DFT results

We ran HSE06 with spin-orbit coupling on Ga8Mg3N16PbSn4 (I-4m2, No. 119) and found that its HSE06 band-gap energy (SOC included) is 0.50 eV, its VB-edge spin splitting Δ_v from HSE06 is 0.000 meV, its linear spin-splitting coefficient at the valence band maximum (HSE06) is 0.01 eV Å, its proportion of Rashba-type spin texture at the VB edge calculated with HSE06 is 0.00 %, its CBM spin splitting (HSE06) is 0.000 meV and its linear spin-splitting coefficient at the conduction band minimum (HSE06) is 0.02 eV Å.

When bismuth aluminum oxide (Bi15AlO24) (P1, No. 1) is calculated with HSE06 with spin-orbit coupling, the HSE06 band-gap energy (SOC included) is 3.15 eV, the VB-edge spin splitting Δ_v from HSE06 is 0.000 meV, the linear spin-splitting coefficient at the valence band maximum (HSE06) is 0.08 eV Å, the proportion of Rashba-type spin texture at the VB edge calculated with HSE06 is 20 %, the HSE06 share of the spin texture along one axis near the VBM is 94 % and the overall single-axis fraction of the VBM spin texture (HSE06) is 94 %.

When Bi3SbTe6 (P21/m, No. 11) is calculated with HSE06 with spin-orbit coupling, the HSE06 band-gap energy (SOC included) is 0.48 eV, the VB-edge spin splitting Δ_v from HSE06 is 0.000 meV, the linear spin-splitting coefficient at the valence band maximum (HSE06) is 0.00 eV Å, the proportion of Rashba-type spin texture at the VB edge calculated with HSE06 is 0.00 %, the CBM spin splitting (HSE06) is 0.000 meV and the linear spin-splitting coefficient at the conduction band minimum (HSE06) is 0.00 eV Å.

We ran HSE06 with spin-orbit coupling on YBi3Ta12O36 (Cm) and found that its HSE06 band-gap energy (SOC included) is 4.20 eV, its VB-edge spin splitting Δ_v from HSE06 is 1 meV, its CBM spin splitting (HSE06) is 7 meV, its linear spin-splitting coefficient at the conduction band minimum (HSE06) is 0.15 eV Å, its HSE06 Rashba fraction of the CBM spin texture is 47 % and its single-axis share of the spin texture at the conduction band minimum in HSE06 is 100 %.

We ran HSE06 with spin-orbit coupling on As3GeInZn (Cm, No. 8) and found that its HSE06 band-gap energy (SOC included) is 0.24 eV, its VB-edge spin splitting Δ_v from HSE06 is 0.000 meV, its linear spin-splitting coefficient at the valence band maximum (HSE06) is 0.13 eV Å, its proportion of Rashba-type spin texture at the VB edge calculated with HSE06 is 77 %, its HSE06 share of the spin texture along one axis near the VBM is 72 % and its overall single-axis fraction of the VBM spin texture (HSE06) is 67 %.

When zinc indium tin arsenide (ZnIn2SnAs4) (I-42m, No. 121) is calculated with HSE06 with spin-orbit coupling, the HSE06 band-gap energy (SOC included) is 0.43 eV, the Δ_SO (HSE06+SOC) is 0.380 eV, the VB-edge spin splitting Δ_v from HSE06 is 0.000 meV, the linear spin-splitting coefficient at the valence band maximum (HSE06) is 0.08 eV Å, the proportion of Rashba-type spin texture at the VB edge calculated with HSE06 is 0.00 % and the CBM spin splitting (HSE06) is 0.000 meV.

We ran HSE06 with spin-orbit coupling on ordered In0.75Al0.25As (P-43m, No. 215) and found that its HSE06 band-gap energy (SOC included) is 0.92 eV, its Δ_SO (HSE06+SOC) is 0.373 eV, its VB-edge spin splitting Δ_v from HSE06 is 0.000 meV, its CBM spin splitting (HSE06) is 0.000 meV, its linear spin-splitting coefficient at the conduction band minimum (HSE06) is 0.00 eV Å and its HSE06 Rashba fraction of the CBM spin texture is 0.00 %.

When Cd2SeTe2Zn (Cmc21, No. 36) is calculated with HSE06 with spin-orbit coupling, the HSE06 band-gap energy (SOC included) is 1.62 eV, the VB-edge spin splitting Δ_v from HSE06 is 0.000 meV, the linear spin-splitting coefficient at the valence band maximum (HSE06) is 0.05 eV Å, the proportion of Rashba-type spin texture at the VB edge calculated with HSE06 is 81 %, the HSE06 share of the spin texture along one axis near the VBM is 90 % and the overall single-axis fraction of the VBM spin texture (HSE06) is 87 %.

We ran HSE06 with spin-orbit coupling on PbMg15Ta8N24 (P1) and found that its HSE06 band-gap energy (SOC included) is 2.55 eV, its VB-edge spin splitting Δ_v from HSE06 is 2 meV, its linear spin-splitting coefficient at the valence band maximum (HSE06) is 0.05 eV Å, its proportion of Rashba-type spin texture at the VB edge calculated with HSE06 is 0.00 %, its CBM spin splitting (HSE06) is 94 meV and its linear spin-splitting coefficient at the conduction band minimum (HSE06) is 0.49 eV Å.

We ran HSE06 with spin-orbit coupling on CdGa4P4S (R3m, No. 160) and found that its HSE06 band-gap energy (SOC included) is 2.33 eV, its VB-edge spin splitting Δ_v from HSE06 is 0.000 meV, its linear spin-splitting coefficient at the valence band maximum (HSE06) is 0.01 eV Å, its proportion of Rashba-type spin texture at the VB edge calculated with HSE06 is 0.00 %, its CBM spin splitting (HSE06) is 0.000 meV and its linear spin-splitting coefficient at the conduction band minimum (HSE06) is 0.01 eV Å.

We ran HSE06 with spin-orbit coupling on Cl5Cs2ISn2 (Amm2, No. 38) and found that its HSE06 band-gap energy (SOC included) is 1.37 eV, its VB-edge spin splitting Δ_v from HSE06 is 23 meV, its linear spin-splitting coefficient at the valence band maximum (HSE06) is 0.89 eV Å, its proportion of Rashba-type spin texture at the VB edge calculated with HSE06 is 94 %, its HSE06 share of the spin texture along one axis near the VBM is 74 % and its overall single-axis fraction of the VBM spin texture (HSE06) is 74 %.

We ran HSE06 with spin-orbit coupling on barium bismuth phosphide (Ba3BiP) (P21/c, No. 14) and found that its HSE06 band-gap energy (SOC included) is 0.84 eV, its VB-edge spin splitting Δ_v from HSE06 is 0.000 meV, its linear spin-splitting coefficient at the valence band maximum (HSE06) is 0.00 eV Å, its proportion of Rashba-type spin texture at the VB edge calculated with HSE06 is 0.00 %, its CBM spin splitting (HSE06) is 0.000 meV and its linear spin-splitting coefficient at the conduction band minimum (HSE06) is 0.00 eV Å.

As measured, InP (F-43m) has a band gap of 1.35 eV (sphalerite, at Γ). When zinc-blende InP (F-43m) is calculated with HSE06 with spin-orbit coupling, the HSE06 band-gap energy (SOC included) is 1.38 eV, the Δ_SO (HSE06+SOC) is 0.119 eV, the VB-edge spin splitting Δ_v from HSE06 is 0.000 meV, the CBM spin splitting (HSE06) is 0.000 meV, the linear spin-splitting coefficient at the conduction band minimum (HSE06) is 0.00 eV Å and the HSE06 Rashba fraction of the CBM spin texture is 0.00 %.

In experiments on InSe (P-6m2), the band gap is 1.31 eV (4 K, near-band-edge photoluminescence peak). We ran HSE06 with spin-orbit coupling on epsilon-InSe (P-6m2, No. 187) and found that its HSE06 band-gap energy (SOC included) is 1.12 eV, its VB-edge spin splitting Δ_v from HSE06 is 0.000 meV, its linear spin-splitting coefficient at the valence band maximum (HSE06) is 0.00 eV Å, its proportion of Rashba-type spin texture at the VB edge calculated with HSE06 is 0.00 %, its CBM spin splitting (HSE06) is 0.000 meV and its linear spin-splitting coefficient at the conduction band minimum (HSE06) is 0.00 eV Å.

We ran HSE06 with spin-orbit coupling on Zn2GaO2N (Cmc21) and found that its HSE06 band-gap energy (SOC included) is 2.50 eV, its VB-edge spin splitting Δ_v from HSE06 is 0.000 meV, its linear spin-splitting coefficient at the valence band maximum (HSE06) is 0.12 eV Å, its proportion of Rashba-type spin texture at the VB edge calculated with HSE06 is 66 %, its HSE06 share of the spin texture along one axis near the VBM is 97 % and its overall single-axis fraction of the VBM spin texture (HSE06) is 96 %.